First-principles data

Formula	Symmetry	Functional	Remark	Result	experiment
m-ZrO2	-	r²SCAN0	-	polycrystalline shear modulus G 98.4 GPa; polycrystalline elastic modulus E 254 GPa; isotropic Poisson ratio ν 0.291; stiffness matrix element C11 344 GPa; stiffness matrix element C12 190 GPa; stiffness matrix element C13 92.3 GPa	shear modulus 97 GPa (baddeleyite), Young's modulus 253 GPa (α), Poisson's ratio 0.3 (monoclinic, ceramic)
B2 RhGa	Pm-3m	B3LYP	-	volume 14 Å³ per atom	volume 13.55 Å³/atom (diffraction)
MnP-type PtGe	-	MACE-MPA-0 (a learned potential that was trained on PBE), at its own relaxed structure and not DFT's	-	formation enthalpy -0.5 eV/atom	formation enthalpy -0.4705 eV/atom (direct synthesis calorimetry)
LuMnO3	P63cm	HSEsol	-	formation enthalpy -3.0 eV/atom	-
parascandolaite (KMgF3)	-	vdW-DF3-opt2	-	length of lattice vector a 3.997 angstrom	a = 3.973 Å (perovskite)
rutile ZnF2	-	r²SCANh	-	electronic dielectric constant 2.33	-
beta-MnB	-	r²SCAN	-	E_coh 5.18 eV/atom	-
SrO2	I4/mmm	r²SCANh	-	theoretical smallest valence-to-conduction band separation at the same k-point 4.33 eV	-
1T-TiSe2	P-3m1	RPBE	it relaxed far from the starting structure; without LO-TO splitting	highest phonon wavenumber at q = 0 (without LO–TO splitting) 285 cm^-1	-
zinc-blende GaAs	-	r²SCAN0	-	stiffness matrix element C33 128 GPa; stiffness matrix element C44 66.1 GPa; stiffness matrix element C66 66.1 GPa	C44 59.4 GPa (zinc blende)
mohite (Cu2SnS3)	-	revPBE+D3	without LO-TO splitting	highest phonon wavenumber at q = 0 (without LO–TO splitting) 360 cm^-1	-
TaCl3	C2/m	optB86b-vdW	-	length of lattice vector a 6.138 angstrom; b-axis length 9.807 angstrom; length of lattice vector c 6.364 angstrom; β angle 106.45 °	-